Simulation summary

magnesium zinc oxide Mg$_5$ZnO$_6$ (C2/m), under biaxial strain of -3% in the (001) plane | PBEsol+D3 | strain-induced change in total energy: 21.63 meV per atom | ⟨σ$_∥$⟩ (tension positive): -12.93 GPa
tetragonal W$_5$Si$_3$, +2% [001] uniaxial strain, lateral dimensions fixed | DFT (PBE) | D(E) averaged from about 0.4 eV below to about 0.4 eV above E$_F$: 0.583 states/eV per atom
rutile SnO$_2$ (P4$_2$/mnm) | SevenNet-0 (machine-learned potential) | c$_{44}$: 74.27 GPa | polycrystalline Poisson's ratio ν (Hill average): 0.300 [measured: C44 = 103.1 GPa (cassiterite (rutile structure), 298 K), Poisson's ratio = 0.29 (298 K)]
orthorhombic Pb4SSeTe2 (Pmm2, No. 25), +1.6% biaxial strain in the (001) plane, other dimensions held | DFT (r2SCAN) (remark: doubtful: the result may have an error that comes from the set-up or the analysis) | electron effective mass m*: 0.23 m₀
indium gallium phosphide InGaP$_2$ (P3m1), under biaxial strain of +1.6% in the (0001) plane | GFN1-xTB (tight binding) | lowest ω$_{opt}$(Γ) (< 0 if imaginary): 55.80 cm⁻¹
hcp Pd | DFT (r2SCAN) | average volume per atom: 15.0 Å^3/atom [measured: Pd (Fm-3m): volume = 14.71 Å³/atom (diffraction)]
Pd$_4$SiGe (P$\bar{6}$m2) | DFT (PBEsol) | average volume per atom: 14.2 Å^3/atom
In$_4$AlGa$_3$N$_7$Sb (Pm) | DFT-LDA (remark: doubtful: it includes the strain energy of another functional's geometry) | ΔH$_f$: -0.36 eV atom⁻¹